DFT results

cubic NiCr2O4, uniaxial [001] strain of -2.25%, laterally clamped by PBEsol -> electronic density of states near the Fermi level (within about 0.4 eV) 0.507 states/eV per atom, spin polarization ratio near the Fermi energy 95.97 %, maximum local spin moment 2.218 μ_B, strain energy Es 3.980 meV atom⁻¹, σ (uniaxial, tension positive) -5.423 GPa; vs experiment: unstrained NiCr2O4 (Fddd): ordered moment = 1.83 μB (for Ni, 2 K, neutron powder diffraction)
PtNiAl3 intermetallic (P3m1, #156), uniaxially strained by +0.8% along [1-100] by MACE-MPA-0 (machine-learned potential) -> strain energy Es 0.516 meV atom⁻¹, σ (uniaxial, tension positive) 1.364 GPa
TaO2Br (P4/mmm) by PW91 -> calculated E_gap 1.31 eV
ordered Ba0.5Ca0.5Sb2 (Pm, #6), -3% (100) biaxial strain by PBEsol -> lattice parameter a 4.888 angstrom, lattice parameter b 4.189 angstrom, cell parameter along the c axis 8.990 angstrom, mass density 6.144 g/cm^3, mean nearest-neighbor separation 3.063 angstrom, shortest center-to-vertex distance in the Sb coordination polyhedron 2.912 angstrom
TiSiC2 (R3m, #160) by PET-OMat-S (machine-learned potential) -> Voigt–Reuss–Hill shear modulus 66.61 GPa, Young's modulus (Voigt–Reuss–Hill average) 177.0 GPa, elastic stiffness constant C11 315.5 GPa, elastic stiffness constant C12 99.15 GPa, elastic stiffness constant C13 92.91 GPa, elastic stiffness constant C33 347.7 GPa
cubic K2SnCl6 (Fm-3m, #225) by PBE0@PBE -> calculated E_gap 4.54 eV
beta-CsPbI3 by PBE (remark: doubtful: it includes the strain energy of another functional's geometry) -> energy per atom referenced to the Pm-3m structure -19.16 meV atom⁻¹
LiIn (Fd-3m) by RPBE -> atomic volume 21.2 Å³/atom; vs experiment: volume = 19.53 Å³/atom (diffraction)
zinc sulfide (ZnS) (P6222, #180) by LDA -> K0 97 GPa; vs experiment: ZnS (zincblende, F-43m): bulk modulus = 77.6 GPa
ZnCd3S2Se2 (P3m1) by PBEsol (remark: doubtful) -> total (electronic + ionic) dielectric constant 10.3
yttrium gallium nitride (Y2Ga3N5) (Immm, #71) by LDA (remark: doubtful: it includes the strain energy of another functional's geometry) -> E_f -0.88 eV/atom
ordered Sn0.2Si0.8C (P3m1, #156) by MACE-MPA-0 (machine-learned potential) -> elastic stiffness constant C44 101.8 GPa
ordered HgS0.5Se0.5 (R3m, #160), at the lattice parameters of Cd2SSe by PBEsol -> softest optical mode frequency at q = 0 (negative if unstable) 18.78 cm⁻¹
lanthanum zinc zirconium oxide (La2ZnZrO6) (Fm-3m, #225) by PBEsol -> E_f -2.91 eV/atom
ferroelectric LiNbO3 (R3c), +0.8% uniaxial strain along [11-20] by PBE (remark: without LO-TO splitting) -> maximum zone-center phonon frequency (no LO-TO splitting) 857 cm⁻¹; vs experiment: unstrained LiNbO3 (R-3): highest zone-centre phonon = 738 cm⁻¹ (powder, Raman scattering)
TlO4Cl (F-43m, #216) by GW (G₀W₀@PBE) -> calculated E_gap 7.05 eV